DFT results

According to DFT (PBEsol), a two-dimensional crystal of sodium hexachloroniobate (NaNbCl6) (+1.5% in-plane biaxial strain) has a theoretical E_g^dir of 2.348 eV.
According to PBEsol+U, Ba2SrTi3O9 (Cmmm) (+1.6% uniaxial strain along [100]) has a theoretical E_g^dir of 2.412 eV.
According to vdW-DF-C09, In4Te2SeS (#156) (+0.75% equibiaxial strain in (0001)) (remark: doubtful: the gap is so narrow that the bands may be crossed or inverted) has a theoretical E_g^dir of 0.089 eV.
According to DFT (PBE), PZT 50/50 (Pb2ZrTiO6) (#38) (+1% [010] uniaxial strain) has a theoretical E_g^dir of 2.334 eV.
At the PBE0@PBE level, a two-dimensional crystal of lead bromide (PbBr2) shows a theoretical E_g^dir of 4.781 eV.
At the hybrid DFT (HSE06) level, NbTaAl2O8 (#44) shows a theoretical E_g^dir of 3.833 eV.
At the DFT (PBE) level, Cd3STe2 (#8) (at 0.5 gigapascals) shows a theoretical E_g^dir of 0.237 eV.
According to HSE06@PBE, PbSrAsI (#25) has a theoretical E_g^dir of 1.637 eV.
At the rVV10 level, Li4RbCsI6 (#12) shows a theoretical E_g^dir of 3.260 eV.
According to DFT (PBE), lanthanum niobate (LaNbO4) (#115) has a theoretical E_g^dir of 2.102 eV. When LaNbO4 (monoclinic fergusonite, C2/c) is measured, the band gap is 4.35 eV (powder, UV-vis diffuse reflectance).
At the revPBE level, CaY2Se4 (#227) shows a theoretical E_g^dir of 2.245 eV.
According to hybrid DFT (HSE06), cubic strontium titanate (+2% equibiaxial strain in (111)) has a theoretical E_g^dir of 3.301 eV. Measurements on unstrained SrTiO3 (cubic perovskite, Pm-3m) find a smallest direct gap of 3.77 eV (single crystal, 300 K, spectroscopic ellipsometry).
According to PBE+D4, AlInMgO4 (#160) (+2% [1-100] uniaxial strain) has a theoretical E_g^dir of 2.842 eV.
At the hybrid DFT (HSE06) level, HgZnSTe (#25) shows a theoretical E_g^dir of 0.615 eV.
According to HSE06@PBE, RbO3Br (R3m) has a theoretical E_g^dir of 5.671 eV.
According to HSE03, Pb6S3SeTe2 (#12) has a theoretical E_g^dir of 0.887 eV.